Calculated properties

VSb2 (vanadium antimonide) (space group I4/mcm, #140); DFT-PBEsol; volume 19.5 Å³/atom [experiment: volume = 20.18 Å³/atom (293 K, diffraction)]
GeSnS2 (space group Amm2); DFT-HSE06; theoretical band gap 0.80 eV
FeB-type TiSi (space group Pnma); CHGNet 0.3.0 (machine-learned potential) (remark: without LO-TO splitting); highest zone-center phonon 361 cm-1
LaRhSi2 (lanthanum rhodium silicide) (space group R-3m, #166); r²SCAN+rVV10 (remark: doubtful: it includes the strain energy of another functional's geometry); formation energy -0.98 eV/atom
C54 TiGe2 (space group Fddd, #70), [001] axis strained uniaxially by -1%; DFT (LDA) (remark: without LO-TO splitting); highest zone-center phonon 335 cm-1
Cu2HgGeSe2Te2 (space group Fmm2), +1.6% biaxial strain in the (010) plane, other dimensions held; r²SCAN+SOC; density of states within about 0.2 eV of the Fermi level 0.071 states/eV per atom
MgCdZn2Te4 (magnesium cadmium zinc telluride) (space group I-42m, #121); PET-MAD-S 1.6+D3(BJ) (machine-learned potential); volume 30.7 Å³/atom
Cd3ZnO4 (space group R3m); PBE0+SOC; theoretical band gap 1.78 eV [experiment: Cd3ZnO4 (alloy, Fm-3m): optical gap = 2.8 eV]
Ni-Ag compound NiAg3 (space group P4/mmm, #123); DFT-HSE06; lowest optical phonon at the zone centre (negative if imaginary) 91.09 cm⁻¹
Mg-La-Cu compound MgLaCu2 (space group P63/mmc, #194); DFT-HSE06 (remark: doubtful: it includes the strain energy of another functional's geometry); formation energy -0.19 eV/atom
Y6SnGeC2 (space group Fm-3m); DFT (LDA); lowest optical phonon at the zone centre (negative if imaginary) 51.24 cm⁻¹
Sr2GaBiO6 (strontium gallium bismuth oxide) (space group C2/m, #12); DFT-PBEsol; bulk modulus 138 GPa